First-principles data

## Ti4C3O (Cmmm)
HISS results
theoretical band gap: 0.00 eV

## Ni3In (P63/mmc), +4.5% biaxial strain in the (11-20) plane
AM05 results
theoretical band gap: 0.00 eV
measured: unstrained Ni3In (P63/mmc): band gap = 0 eV (a metal, no gap)

## Hf$_{2}$WAl$_{3}$ (R$\bar{3}$m, No. 166), ε_[0001] = +3%, uniaxial
r2SCAN+SOC results
theoretical band gap: 0.00 eV

## MgZnGe2As4 (Pc)
HSE06 results
theoretical band gap: 1.21 eV

## Zr$_{2}$AlC (P6$_{3}$/mmc, No. 194), with the lattice vectors of Nb$_{2}$AlC
HSE06 results
theoretical band gap: 0.00 eV

## Ge5Sn3C6 (Cm)
HSE06 results
theoretical band gap: 0.00 eV

## MnAlSi (Pnma, No. 62)
HSE06 results
theoretical band gap: 1.96 eV

## MnPt5 (Cmmm), +2% biaxial strain in the (010) plane
HSE06 results
theoretical band gap: 0.00 eV